DFT results

compound & space group & system & theory & remark & result & experimental value \\
\hline
In3PAs2 & Pmm2, #25 & - & HSE06+D4 & - & calculated energy band gap 0.66 eV & In3PAs2 (alloy, F-43m): band gap 0.7 eV (0 K, transmission edge and photoluminescence) \\
chalcopyrite AgAlS2 & - & Ge substituting for Al, 1 out of 8 & DFT (r2SCAN) & - & a-axis length 5.734 Å; unit-cell parameter c 10.44 Å; average nearest-neighbor distance at the 4-coordinate dopant site 2.403 Å; change in average atomic volume 1.307 % & - \\
MgCdZn3S5 & R3m, #160 & - & PBE+D3(BJ) & doubtful: it includes the strain energy of another functional's geometry & heat of formation -0.96 eV/atom & - \\
ordered Si0.5Ge0.5 & P3m1, #156 & Bi substituting for Ge (next to 4 Si), 1 out of 16 & PET-MAD-S 1.6 (machine-learned potential) & - & energy of substitution 1.50 eV & - \\
Ta3TiSi4 & Fmmm, #69 & - & PW91 & - & heat of formation -0.30 eV/atom & - \\
TaRu2Al & P4/mmm, #123 & - & DFT (LDA) & - & density of states within about 0.2 eV of the Fermi energy 0.250 states/eV per atom; ⟨vF⟩ 4.477 10⁵ m/s & - \\
Al3In3SbAs4P & Cm, #8 & - & DFT (r2SCAN) & - & compression modulus 65 GPa & - \\
Li2Ga2SiGe & P-4m2 & neutral Ge-on-Ga antisite, 24-atom cell & DFT (r2SCAN) & - & mean radial shift ⟨Δr⟩ of the defect's first neighbours (negative if inward) 0.038 Å; maximum host-atom displacement Δr_max 0.053 Å & - \\